C2 Ge1 In1 Ti4 (P-6m2)
functional: PET-MAD-S 1.6 (machine-learned potential)
remark: without LO-TO splitting
highest-frequency Γ mode without LO–TO splitting: 607 1/cm

β-MoB (Cmcm), +0.5% biaxial strain in the (010) plane
functional: PET-OMat-S (machine-learned potential)
remark: without LO-TO splitting
highest-frequency Γ mode without LO–TO splitting: 628 1/cm

Al3 Ni2 (I4/mmm)
functional: DFT (PBEsol)
remark: without LO-TO splitting
highest-frequency Γ mode without LO–TO splitting: 384 1/cm

AgCN (P6mm)
functional: PET-OMAD-S+D3(BJ) (machine-learned potential)
remark: doubtful: it relaxed to a cell whose proportions differ from the given one's by over 8%; without LO-TO splitting
highest-frequency Γ mode without LO–TO splitting: 2247 1/cm
measured: AgCN (R3m): highest zone-centre phonon = 2164 cm⁻¹ (powder, infrared spectroscopy)

CsGdS2 (P63/mmc)
functional: PET-OMat-S (machine-learned potential)
remark: without LO-TO splitting
highest-frequency Γ mode without LO–TO splitting: 268 1/cm

Al4 Hf1 Ta2 (I4/mmm)
functional: DFT (PBEsol)
remark: without LO-TO splitting
highest-frequency Γ mode without LO–TO splitting: 437 1/cm

Hf1 Sb1 Ti1 (I4/mmm), constrained to the TiTaSb lattice
functional: PET-MAD-S 1.6 (machine-learned potential)
remark: without LO-TO splitting
highest-frequency Γ mode without LO–TO splitting: 240 1/cm

BTe (P-3m1)
functional: rev-vdW-DF2
remark: without LO-TO splitting
highest-frequency Γ mode without LO–TO splitting: 990 1/cm

beta-As2Te3 (R-3m), +0.8% biaxial strain in the (0001) plane
functional: r²SCAN+D3(BJ)
remark: without LO-TO splitting
highest-frequency Γ mode without LO–TO splitting: 203 1/cm
measured: unstrained As2Te3 (R-3m): highest zone-centre phonon = 198.3 cm⁻¹ (powder, 295 K, Raman scattering)

In3AsO4 (P63)
functional: DFT (r2SCAN)
remark: without LO-TO splitting
highest-frequency Γ mode without LO–TO splitting: 795 1/cm

NbMoSi (P-62m)
functional: DFT (PBEsol)
remark: without LO-TO splitting
highest-frequency Γ mode without LO–TO splitting: 466 1/cm

K1 La1 O6 Sn2 (C2/m)
functional: hybrid DFT (HSE06)
remark: without LO-TO splitting
highest-frequency Γ mode without LO–TO splitting: 758 1/cm

La2Zn2AsSbO2 (P4mm), +2.4% biaxial strain in the (001) plane, other dimensions held
functional: MACE-MPA-0 (machine-learned potential)
remark: without LO-TO splitting
highest-frequency Γ mode without LO–TO splitting: 393 1/cm

Al2 As2 Ga1 In1 Sb2 (Pm), (010) plane strained biaxially by +0.75%
functional: PET-OMAD-S (machine-learned potential)
remark: without LO-TO splitting
highest-frequency Γ mode without LO–TO splitting: 337 1/cm

Ag1 In1 Mn2 Te4 (I-42m), (001) plane strained biaxially by +1.5%
functional: hybrid DFT (HSE06)
remark: without LO-TO splitting
highest-frequency Γ mode without LO–TO splitting: 182 1/cm

In2Ga2S5Se (C2), -4.5% uniaxial strain along [100]
functional: hybrid DFT (HSE06)
remark: without LO-TO splitting
highest-frequency Γ mode without LO–TO splitting: 371 1/cm

Mg2 S3 Zn1 (P-3m1)
functional: DFT (PBEsol)
remark: without LO-TO splitting
highest-frequency Γ mode without LO–TO splitting: 379 1/cm

Ga2 Ni1 Zr6 (P-62m), under 6 GPa pressure
functional: HSE12s
remark: without LO-TO splitting
highest-frequency Γ mode without LO–TO splitting: 240 1/cm

Al2 As3 B1 (P3m1)
functional: DFT (PBEsol)
remark: without LO-TO splitting
highest-frequency Γ mode without LO–TO splitting: 628 1/cm

RuS2 (P42/mnm)
functional: GAM
remark: without LO-TO splitting
highest-frequency Γ mode without LO–TO splitting: 416 1/cm

CrB-type CaSi (Cmcm), -1% uniaxial strain along [100]
functional: DFT (PBEsol)
remark: without LO-TO splitting
highest-frequency Γ mode without LO–TO splitting: 382 1/cm
measured: CaSi (Cmcm): highest zone-centre phonon = 355.9 cm⁻¹ (film, micro-Raman at room temperature)

CsPbI3 (I4/mcm)
functional: DFT-LDA
remark: without LO-TO splitting
highest-frequency Γ mode without LO–TO splitting: 121 1/cm

Mg1 S3 Se1 Zn3 (Amm2), (001) plane strained biaxially by -3%
functional: DFT (r2SCAN)
remark: without LO-TO splitting
highest-frequency Γ mode without LO–TO splitting: 370 1/cm

Zn2Ga2O5 (R3m), +3% biaxial strain in the (10-10) plane, other dimensions held
functional: DFT (r2SCAN)
remark: without LO-TO splitting
highest-frequency Γ mode without LO–TO splitting: 636 1/cm